According to AM05, hcp Co (P6₃/mmc) has a magnetic moment of 1.55 μ_B/atom. As measured, Co (P63/mmc) has a saturation moment per atom of 1.715 μB (hexagonal, near 0 K). At the GGA-PBE level, ordered Ga₀.₂₅Al₀.₇₅As (P2/m) (biaxial ε∥ = -1%, (100) plane) shows a unit cell dimension a of 6.132 angstrom, a b of 3.763 angstrom, a unit-cell parameter c of 6.510 angstrom, a D_calc of 4.978 g/cm³, a mean nearest-neighbour (NN) spacing of 2.637 angstrom and a shortest As–neighbor distance in the first coordination shell of 2.614 angstrom. According to GGA-PBEsol, B2 Fe1 Ni1 (Pmn2₁) (biaxial ε∥ = -1%, (001) plane) has a unit cell dimension a of 3.040 angstrom, a b of 5.045 angstrom, a unit-cell parameter c of 3.964 angstrom, a D_calc of 7.438 g/cm³, a mean nearest-neighbour (NN) spacing of 1.956 angstrom and a shortest Ni–neighbor distance in the first coordination shell of 2.116 angstrom. At the rev-vdW-DF2 level, WMoO6 (Pmc21) (+0.5% biaxial strain in the (001) plane) shows a largest O–ligand distance in the first coordination shell of 2.058 angstrom and a strain perpendicular to the (001) plane of -0.784 %. At the LDA level, ordered Ta₀.₅Nb₀.₅Co₃ (P4/mmm) (-2% axial strain in the [100] direction) shows an average volume per atom of 11.2 Å3/atom. At the PET-OMat-S (machine-learned potential) level, a two-dimensional crystal of Hg1 Se1 Sn1 Te1 (strained +1.5% along both in-plane axes) shows an E_strain of 2.356 meV/atom and a mean in-plane 2D stress (positive = tensile) of 0.586 N/m. According to SevenNet-l3i5+D3(BJ) (machine-learned potential), Li2 Mn3 Ni1 O8 (R-3m) (biaxial ε∥ = +0.5%, (0001) plane) (remark: not the ground state) has an average volume per atom of 10.1 Å3/atom. According to AM05, pyrophanite (MnTiO₃) (R-3) has a CBM effective mass of 2.29 m₀. According to PET-OMat-S+D3(BJ) (machine-learned potential), ordered In₀.₂₅Ga₀.₇₅Se (P3m1) has an incompressibility of 30 GPa. At the GGA-PBEsol level, IrCo2Si6 (P-3m1) shows an average volume per atom of 13.4 Å3/atom. According to GGA-PBEsol, wurtzite BN (biaxial ε∥ = -3%, (10-10) plane) has an average volume per atom of 5.6 Å3/atom. In experiments on unstrained BN (F-43m), the volume is 5.91 Å³/atom (diffraction). At the HSE level, Ge2 Sc2 Te5 (P-3m1) (biaxial ε∥ = -1%, (0001) plane) shows a calculated minimum direct band gap of 1.064 eV. At the WC level, ordered Hg₀.₅Zn₀.₅S (P6₃mc) (+0.8% axial strain in the [11-20] direction) (remark: without LO-TO splitting) shows a highest-frequency Γ mode without LO–TO splitting of 339 cm⁻¹. According to MACE-MPA-0 (machine-learned potential), Bi1 Hf2 Li1 O6 (P4/mmm) has an enthalpy of formation of -2.69 eV/atom. At the GGA-PBEsol level, Bi1 Li3 O4 (Pmn2₁) shows an average volume per atom of 11.9 Å3/atom. At the GGA-PBEsol level, α-Mg₃Sb₂ (biaxial ε∥ = -1.5%, (0001) plane) shows an E_strain of 3.838 meV/atom and an average in-plane stress (tensile positive) of -1.634 GPa.